Calculated properties

crystal & symmetry & case & theory & remark & result & experimental value \\
\hline
ordered InTe$_{0.25}$Se$_{0.25}$S$_{0.5}$ & R3m & under +3.38% shear between [1-100] and [0001] & PBE+D3(BJ) & doubtful: the gap is so narrow that the bands may be inverted & electron effective mass 0.09 electron masses & - \\
ordered W$_{0.25}$Mo$_{0.75}$S$_2$ & P-6m2 & - & DFT-LDA & - & calculated smallest direct gap 1.532 eV & - \\
ordered Ge$_{0.75}$Si$_{0.25}$O$_2$ & Cmmm & biaxially strained by +1.5% in the (001) plane & rigid-ion Morse (force field) & - & energy relative to the unstrained cell 5.850 meV/atom; mean in-plane stress, positive in tension 6.574 GPa & - \\
Fe$_2$GaSb & Pmn2$_1$ & - & DFT (PBEsol) & - & magnetic moment 0.91 μB per atom & - \\
Zr2InB & P63/mmc & - & DFT-LDA & - & volume 18.8 Å³ per atom & - \\
InS & P6$_3$/mmc & - & r2SCAN+D3(BJ) & - & density 4.609 g/cm³; mean distance to the nearest neighbour 2.520 Å; lattice constant a 3.870 Å; lattice constant c 16.32 Å; mean distance from the S site to its 3 nearest neighbours 2.520 Å & InS (Pnnm): density 5.18 g/cm³ \\
Cu4InBi & P-6m2 & at 8 GPa & r2SCAN meta-GGA & - & change in volume -7.567 % & - \\
CoSi & P6$_3$/mmc & - & SevenNet-l3i5 (machine-learned potential) & - & volume 15.2 Å³ per atom & - \\
ZrGeSi$_2$O$_8$ & Imm2 & - & DFT (PBE) & - & electron effective mass 0.35 electron masses & - \\
TaRu3 & Pm-3m & +1.5% uniaxial strain along [110] & DFT (PBEsol) & - & density of states within about 0.2 eV of the Fermi level 1.111 states/eV per atom; mean Fermi velocity 4.807 10⁵ m/s & - \\
rocksalt PbSe & - & biaxially strained by -0.8% in the (001) plane & PW91 & without LO-TO splitting & highest zone-center phonon 54 cm⁻¹ & unstrained PbSe (NaCl type, Fm-3m): zone-centre TO phonon 44 cm⁻¹ (77 K) \\
ZrSiC$_2$ & P6$_3$mc & - & rev-vdW-DF2 & - & volume 13.3 Å³ per atom & - \\
MoCuCo$_2$ & P4/mmm & - & SevenNet-0 (machine-learned potential) & doubtful: it relaxed to a cell whose proportions differ from the given one's by over 8% & formation energy 0.09 eV per atom & - \\
Sc2AlIn3N6 & C2/m & - & HSE06 hybrid DFT & - & calculated band gap 3.05 eV & - \\
Ga5AlP6 & Cm & - & GFN1-xTB (tight binding) & - & volume 22.3 Å³ per atom & - \\
Sr$_3$Zr$_2$RuO$_9$ & P4/mmm & - & DFT-LDA & - & magnetic moment 0.00 μB per atom & - \\
MoZn3 & Pm-3m & - & rev-vdW-DF2 & - & bulk modulus 143 GPa & - \\
Mg$_3$La$_3$TlGa$_2$ & P-6 & - & DFT (PBE) & - & volume 26.9 Å³ per atom & - \\
epsilon-FeSi & - & biaxially strained by +1.6% in the (001) plane & SevenNet-l3i5 (machine-learned potential) & without LO-TO splitting & highest zone-center phonon 383 cm⁻¹ & unstrained FeSi (cubic B20, P213): highest zone-centre phonon 454 cm⁻¹ (single crystal, 4 K, far-infrared reflectivity) \\
VRuO$_4$ & Cmmm & biaxially strained by +1% in the (001) plane & DFT (PBEsol) & - & density of states within about 0.2 eV of the Fermi level 0.564 states/eV per atom; energy relative to the unstrained cell 2.572 meV/atom; mean in-plane stress, positive in tension 4.539 GPa & - \\
RuNi$_2$Ge & Fm-3m & - & DFT (PBEsol) & - & volume 12.0 Å³ per atom & - \\
B$_3$NP$_2$ & Imm2 & - & DFT (PBEsol) & - & lattice constant a 2.992 Å; lattice constant b 9.012 Å; lattice constant c 4.235 Å; density 3.153 g/cm³; mean distance to the nearest neighbour 1.715 Å; shortest distance from N to its first shell of neighbours 1.573 Å & - \\
Hf2ZrTiO8 & C2/m & - & DFT (PBE) & - & lattice constant a 9.600 Å; lattice constant b 6.356 Å; lattice constant c 4.825 Å; density 7.040 g/cm³; mean distance to the nearest neighbour 2.029 Å; β of the conventional cell 90.04 ° & - \\
NbSe2 & - & sheet & PET-OMat-S (machine-learned potential) & - & mean in-plane Young's modulus of the sheet 51.91 N/m & - \\